Crystal, Space group, Case, experiment, Theory, Result
PrNi₅, "P6/mmm, #191", -, volume 14.12 Å³/atom (diffraction), DFT (PBEsol), volume 13.1 Å^3/atom
Cu₂SiSe₃, "Imm2, #44", "Cl_Se (next to 3 Cu and 1 Si), 1 in 15", -, SOGGA, substitution energy 0.41 eV